As measured, Cl (Cmce) at ambient pressure has a highest zone-centre phonon of 540 cm⁻¹ (15 K, Raman spectroscopy). According to DFT (LDA), orthorhombic Cl (Cmce) (at p = 3 GPa) (remark: without LO-TO splitting) has a highest Γ-point phonon frequency of 449 cm⁻¹.
At the PET-MAD-S 1.6 (machine-learned potential) level, monoclinic As2CsO8Ta (C2/m) shows a volume per atom of 18.0 Å³ per atom.
At the PET-OMat-S (machine-learned potential) level, rhombohedral N2NbRuZr (R3m) shows an isotropic shear modulus μ (Hill approximation) of 73.22 GPa, a Young's modulus (Voigt–Reuss–Hill average) of 199.2 GPa, a C11 of 351.7 GPa, a C12 of 193.5 GPa, a C13 of 170.0 GPa and a C33 of 369.8 GPa.
At the PET-OMat-S (machine-learned potential) level, tetragonal IrMo4Ni2Rh (P4/mmm) shows a formation energy from the elements of -0.11 eV atom⁻¹.